Calculated properties

Crystal; Symmetry; System; Functional; Remark; Result; experiment
triclinic Al₃In₃N₃P₂As; P1; -; PET-OMat-S (machine-learned potential); -; volume 17.9 Å³ per atom; -
monoclinic Zr₄RhPdP₂; Pm; -; PET-OMat-S (machine-learned potential); -; ΔEf -1.02 eV per atom; -
cubic PdTe₂; Pa-3; -; PBEsol; -; volume 23.7 Å³ per atom; PdTe2 (P-3m1): volume 23.90 Å³/atom (113 K, diffraction)
tetragonal AgNaAl₂Te₄; I-4; -; PET-OMat-S (machine-learned potential); -; "Voigt–Reuss–Hill shear modulus 8.62 GPa; VRH Young's modulus 23.78 GPa; elastic stiffness coefficient c11 45.60 GPa; elastic stiffness coefficient c12 27.51 GPa; elastic stiffness coefficient c13 28.90 GPa; elastic stiffness coefficient c33 35.07 GPa"; -
tetragonal FeCoPd₆; P4/mmm; (001) biaxial strain, ε = -1.5%; r²SCAN; -; volume 14.2 Å³ per atom; -
orthorhombic CoNiB₂; Pmc2₁; -; PBEsol+SOC; doubtful: the average over energy may be far from the value at the Fermi level itself, and can even change the other way; DOS within ~0.2 eV of EF 0.588 states/eV per atom; -
orthorhombic LaLuO₃; Pnma; (100) biaxial strain, ε = -2.4%; PBEsol; -; volume 14.0 Å³ per atom; -
rhombohedral InGa₂BSb₄; R3m; at p = 4 GPa; PET-OMAD-S (machine-learned potential); -; volume 25.3 Å³ per atom; -
orthorhombic SrCu₂TiS₄; I222; at p = 3 GPa; evGW@r2SCAN; -; calculated energy band gap 1.19 eV; -
Mg2YPO6; R3; -; HSE06; -; calculated energy band gap 6.67 eV; -
beta-TiCu₃; -; -; HSE06; -; DOS within ~0.4 eV of EF 0.441 states/eV per atom; -
rhombohedral Sc₆MoO₁₂; R-3; -; MS1; doubtful; reciprocal of the direction-averaged inverse hole effective mass 1.131 mₑ; -